Computed values

CrNaO$_{6}$Si$_{2}$ [C2/c], transition: either
functional: HSE06 fit to orders
magnetic ordering temperature T$_{ord}$ in the mean-field approximation (energy-mapping method, HSE06): 3.0 K
paramagnetic Curie temperature θ$_{p}$ by energy-mapping analysis with HSE06: 3 K
spin-wave bandwidth (HSE06, total-energy mapping): 1 meV
experimental value: Curie-Weiss temperature = -0.25 K (from the magnetic susceptibility, on a polycrystal)